DFT results

Zr4S5Se3, nanosheet by MS2 => IP 6.19 eV
GeSb2Se4 in R3m by LDA => atomic volume 24.4 Å3/atom
titanium aluminide (TiAl) in P-6m2 by PBE => DOS near EF (about ±0.2 eV) 1.285 states/eV per atom, mean Fermi speed 2.898 10⁵ m/s
TaNb4N5 in Amm2, +2.25% (001) biaxial strain by r2SCAN => atomic volume 11.2 Å3/atom
YGa2AlO6 in R3 by SevenNet-l3i5 (machine-learned potential) => incompressibility 163 GPa
yttrium niobate (YNbO4) in P2/c, -1% (010) biaxial strain by HSE06@PBE => theoretical smallest direct gap 5.765 eV; vs experiment: unstrained YNbO4 (monoclinic fergusonite, C2/c): band gap = 4.56 eV (powder, 300 K, diffuse reflectance)
KLaZr2O6 in Fm-3m by PBE => relative total energy (Pmma phase taken as zero) 126.4 meV/atom
WCr3O12 in Pm by r2SCAN+rVV10 => hole conductivity effective mass (directional harmonic mean) 2.303 m_e
Ga8N5P3 in P3m1, +1.5% (0001) biaxial strain by PBE => lattice parameter along the a axis 3.517 Å, unit-cell edge length c 22.70 Å, crystallographic density Dx 4.922 g/cm³, mean nearest-neighbour (NN) spacing 2.071 Å, minimum first-shell coordination distance d_min of P 2.259 Å, longest P bond length in the first coordination shell 2.395 Å
WMoO6 in P4212 by MACE-MPA-0 (machine-learned potential) => lowest Γ-point phonon frequency excluding acoustic modes (imaginary reported as negative) -186.6 cm^-1
SrCo2Si2O7 in Pmn21 by r2SCAN => magnetic moment per atom 0.00 Bohr magnetons per atom
wurtzite GaN in P63mc by PBE (remark: without LO-TO splitting) => ω_max(Γ) 656 cm^-1; vs experiment: highest zone-centre phonon = 692 cm⁻¹ (300 K, inelastic x-ray scattering)
Fe2Co3Ni in P3m1 by EAM (force field) => Hill-averaged shear modulus GH 48.89 GPa, VRH Young's modulus 132.3 GPa, elastic tensor component C11 260.3 GPa, elastic tensor component C12 112.2 GPa, elastic tensor component C13 81.44 GPa, elastic tensor component C33 280.6 GPa
ZrNbCN in P4mm, P4mm site ordering, fraction of unlike pairs = 33% by r2SCAN+D3(BJ)-ATM => DOS near EF (about ±0.4 eV) 0.367 states/eV per atom, E − E(P4mm order, 17% unlike pairs) -12.75 meV/atom
CdCr2Te4 in Fd-3m by PBEsol => DOS near EF (about ±0.4 eV) 0.195 states/eV per atom, spin polarisation near the Fermi level 54.42 %, Hill-averaged shear modulus GH 19.92 GPa, VRH Young's modulus 53.55 GPa, elastic tensor component C11 77.58 GPa, elastic tensor component C12 47.18 GPa
Li8SnO6 in R-3, +1% biaxial strain in the (10-10) plane by PET-OMat-S (machine-learned potential) => strain energy per atom 1.082 meV/atom, average in-plane normal stress (+ tensile, − compressive) 1.881 GPa